First-principles data

- CaGe<sub>4</sub>Ni<sub>4</sub>Zr in C2/m, (100) plane strained biaxially by +0.5%: PBEsol N(E) within ~0.2 eV of E<sub>F</sub> 0.686 states/eV per atom, E<sub>strain</sub> 0.227 meV atom⁻¹, average in-plane stress (σ<sub>xx</sub> + σ<sub>yy</sub>)/2 (tensile > 0) 0.696 GPa
- CoNi<sub>2</sub>Ru in R-3m: PET-OMat-S (machine-learned potential) modulus of rigidity (Hill average) 103.7 GPa, Young's modulus E in the Hill approximation 268.0 GPa, elastic stiffness c11 387.8 GPa, elastic stiffness c12 159.0 GPa, elastic stiffness c13 116.0 GPa, elastic stiffness c33 382.4 GPa
- Pt<sub>3</sub>Se<sub>5</sub>Te in P3m1, (0001) plane strained biaxially by +0.8%: TPSS computed band gap 0.00 eV
- ordered Ta<sub>0.5</sub>Nb<sub>0.5</sub>O<sub>2</sub> in Pmmm, +0.5% axial strain in the [010] direction: r2SCAN average volume per atom 11.8 Å³/atom
- Br<sub>4</sub>CoCr<sub>3</sub>S<sub>4</sub>, two-dimensional (2D) nanosheet, uniaxial strain ε<sub>xx</sub> = -1.2%, x ∥ shortest lattice vector: PBEsol (remark: doubtful) work function Φ 5.63 eV
- AgF<sub>2</sub>Li in P4/mmm: PBE enthalpy of formation -1.76 eV atom⁻¹
- F<sub>18</sub>Ge<sub>2</sub>MnTl<sub>6</sub> in P-3m1: r2SCAN highest spin moment of any atom 2.810 Bohr magnetons
- Zn2GeSiN4 in Pc: PBEsol shortest Si–neighbor distance in the first coordination shell 1.753 Å, first-shell Si bond distance (max.) 1.769 Å
- Al<sub>4</sub>As<sub>2</sub>NP in P-42m, under 2 GPa: PBEsol (remark: doubtful) N(E) within ~0.2 eV of E<sub>F</sub> 0.031 states/eV per atom
- Hf3Zr2N5 in R-3m, +3% uniaxial strain along [010], other dimensions held: PET-OMat-S (machine-learned potential) E<sub>strain</sub> 12.99 meV atom⁻¹, applied uniaxial stress (σ > 0 for tension) 11.35 GPa
- L10 FePt: PBEsol N(E) within ~0.2 eV of E<sub>F</sub> 0.679 states/eV per atom, ⟨v<sub>F</sub>⟩ 4.997 10⁵ m/s, spin polarisation in the vicinity of the Fermi level -40.16 %, highest spin moment of any atom 2.976 Bohr magnetons; vs experimental value: ordered moment 2.8 μB (for Fe, by neutron diffraction, on a bulk sample)
- Al2InGaSe6 in R3, at 6 GPa: PET-OMAD-S (machine-learned potential) average volume per atom 20.3 Å³/atom